Simulation summary

PBEsol run on MgSiSb2 (space group I-42d) finished: crystal density = 4.095 g cm⁻³, mean distance to the closest neighbouring atom = 2.642 Å, lattice parameter along the a axis = 6.389 Å, unit cell dimension c = 11.76 Å, average Sb-site bond length (2 nearest neighbors) = 2.585 Å
PBE run on ordered Ta1.5Nb1.5Ge (space group R32), +1.5% strain applied along the [0001] axis finished: V/N = 17.4 Å^3/atom
PBE+D3(BJ) run on Bi5SbS6 (space group P3m1) finished: density of states within about 0.4 eV of the Fermi energy = 0.145 states/eV per atom
optB88-vdW run on NbW3S7Se (space group P3m1) finished: density of states within about 0.4 eV of the Fermi energy = 0.191 states/eV per atom
r2SCAN run on cubic CdTe finished: isotropic Poisson ratio (VRH) = 0.343, longitudinal sound velocity vl (polycrystalline) = 3.233 km s⁻¹, transverse wave speed cT in a polycrystalline solid = 1.579 km s⁻¹, Debye temperature ΘD from the average sound velocity = 160.9 K; vs observed: Poisson's ratio = 0.4, longitudinal speed of sound = 3.08 km/s, transverse speed of sound = 1.7 km/s (zincblende, 300 K), Debye temperature = 158 K
LDA run on SnZrS4, 2D slab finished: E_f = -0.99 eV per atom
PBE+D3(BJ) run on MoTiS4 (space group P-6m2), same cell size and shape as WMoS4 (remark: doubtful) finished: density of states within about 0.2 eV of the Fermi energy = 0.160 states/eV per atom
PBEsol run on gamma′-NiFe3N finished: lattice parameter along the a axis = 3.716 Å, crystal density = 7.775 g cm⁻³, mean distance to the closest neighbouring atom = 2.012 Å, shortest N–X distance (X in the first shell) = 1.858 Å, longest N bond length in the first coordination shell = 1.858 Å; vs observed: a = 3.79 Å (cubic antiperovskite)
PBEsol run on MnP-type NiSi (space group Pnma) finished: density of states within about 0.2 eV of the Fermi energy = 0.259 states/eV per atom
rev-vdW-DF2 run on MoW2TaSe8 (space group Pmm2), ε_biax = +1% in the (010) plane (remark: doubtful) finished: density of states within about 0.4 eV of the Fermi energy = 0.254 states/eV per atom
PBEsol run on CO2 (space group P63/mmc) finished: crystal density = 2.325 g cm⁻³, mean distance to the closest neighbouring atom = 1.366 Å, lattice parameter along the a axis = 4.465 Å, unit cell dimension c = 7.280 Å, average C-site bond length (4 nearest neighbors) = 1.366 Å; vs observed: CO2 (solid, Pa-3): density = 1.6 g/cm³
MEAM (force field) run on γ′-Ni3Al (space group Pm-3m), +1.6% uniaxial strain along [001] finished: V/N = 11.4 Å^3/atom
WC run on Rh3Si2 (space group P-3m1), ε_biax = -1% in the (0001) plane finished: density of states within about 0.2 eV of the Fermi energy = 0.245 states/eV per atom
PET-OMAD-S (machine-learned potential) run on ordered Mg0.5Zn0.5O (space group P3m1), P = 8 GPa finished: V/N = 11.2 Å^3/atom
PBE+D3(BJ) run on half-Heusler SnAuMg finished: E_f = -0.39 eV per atom
PET-OMat-S (machine-learned potential) run on ScLi6K (space group R-3m) finished: compression modulus = 10 GPa
PBEsol run on Sc2InGa3N6 (space group Pm), +0.75% biaxial strain in the (010) plane finished: V/N = 10.7 Å^3/atom
PET-OMat-S (machine-learned potential) run on ordered Cd0.875Hg0.125Se (space group P3m1) (remark: without LO-TO splitting) finished: top zone-centre optical mode = 183 1/cm
GW (G0W0 from PBEsol) run on InLiO2 (space group P4/nmm), +1.5% equibiaxial strain in (001), other strain components zero finished: calculated bandgap = 2.58 eV; vs observed: unstrained InLiO2 (tetragonal, I41/amd): band gap = 4.0 eV (powder, UV-vis diffuse reflectance)
HSE06@PBE run on TlCsF3 (space group Fm-3m), +2% equibiaxial strain in (001), other strain components zero finished: calculated lowest direct bandgap = 3.543 eV
PBE+D3(BJ) run on LiGaCl4 (space group C2/m), -1.5% uniaxial strain along [010] finished: longest Ga bond length in the first coordination shell = 2.446 Å, average strain perpendicular to the loading direction = 0.347 %
r2SCAN run on AgCu2Al (space group R3m), at 4.5 GPa finished: lattice parameter along the a axis = 4.207 Å, unit cell dimension c = 20.72 Å, crystal density = 8.217 g cm⁻³, mean distance to the closest neighbouring atom = 2.511 Å, shortest Cu–X distance (X in the first shell) = 2.410 Å, longest Cu bond length in the first coordination shell = 3.091 Å
PBE+U run on CsFeV2O7 (space group P2/c) finished: V/N = 14.2 Å^3/atom
WC run on Ti3Zr4HfSi8 (space group Pm) finished: density of states within about 0.4 eV of the Fermi energy = 0.363 states/eV per atom
LDA run on Cs2AuSbI6 (space group P4/mmm) (remark: doubtful) finished: density of states within about 0.2 eV of the Fermi energy = 0.134 states/eV per atom
PBEsol run on NbTiSrBaO6 (space group F-43m) finished: crystal density = 6.000 g cm⁻³, mean distance to the closest neighbouring atom = 2.159 Å, lattice parameter along the a axis = 7.996 Å, average Nb-site bond length (6 nearest neighbors) = 2.008 Å
MACE-MPA-0 (machine-learned potential) run on ZrTiGe2Si2 (space group F222) finished: V/N = 16.1 Å^3/atom
HSE06@PBE run on paraelectric NbLiO3 finished: calculated bandgap = 4.62 eV; vs observed: NbLiO3 (R3c): optical gap = 3.72 eV (single crystal, nominally pure, congruent composition (Li-deficient), optical transmission edge)
WC run on PbSi5Ge6 (space group Cm) finished: E_f = 0.10 eV per atom
LDA run on zinc blende NbN finished: density of states within about 0.2 eV of the Fermi energy = 0.660 states/eV per atom, energy per atom referenced to the I41md structure = 489.5 meV atom⁻¹
AM05 run on SnZrBa2O6 (space group P4/mmm) (remark: doubtful) finished: hole effective mass (harmonic mean over directions) = 1.366 mₑ
PBEsol0 run on PbHfCa2O6 (space group P4/mmm) finished: calculated lowest direct bandgap = 3.745 eV